Computed values

rhombohedral CdZnO2 (space group R-3m, No. 166) by HSE06 hybrid DFT => calculated electronic band gap 1.48 eV
tetragonal Zn2SiO4 (space group I-42d, No. 122) by PBE+D3(BJ) => calculated electronic band gap 2.75 eV [experiment: Zn2SiO4 (willemite, R-3): band gap 5.4 eV]
zinc-blende MgTe by DFT (PBE) => calculated electronic band gap 2.33 eV [experiment: band gap 3.6 eV]
AlSb, 2D sheet by DFT (PBE) => calculated electronic band gap 0.00 eV